DFT results

## antimonic oxide (P21/c), P = 2.5 GPa
HSE06@PBE results
calculated min. direct gap: 2.014 eV

## Hg3Bi2S2Cl8 (C2/m)
HSE06@PBE results
calculated min. direct gap: 4.124 eV
experimental value: band gap = 3.26 eV (optical measurement)

## LiInTe2 (R3m)
HSE06 results
calculated min. direct gap: 0.649 eV
experimental value: LiInTe2 (tetragonal, I-42d): band gap = 1.5 eV (direct)

## cubic PbHfO3 (Pm-3m), at 4 GPa
HSE06@PBE results
calculated min. direct gap: 3.518 eV
experimental value: PbHfO3 (perovskite, Pbam) at ambient pressure: band gap = 3.4 eV (optical measurement)

## zinc-blende AlAs (F-43m), +0.8% biaxial strain in the (110) plane
PBE results
calculated min. direct gap: 1.603 eV
experimental value: unstrained AlAs (zincblende, F-43m): smallest direct gap = 3.0 eV

## In3Ga3Se2STe3, sheet
PW91 results
calculated min. direct gap: 0.317 eV

## cubic perovskite GeTiO3
r2SCAN results
calculated min. direct gap: 2.464 eV

## HfZrF8 (P2)
HSE06@PBE results
calculated min. direct gap: 8.471 eV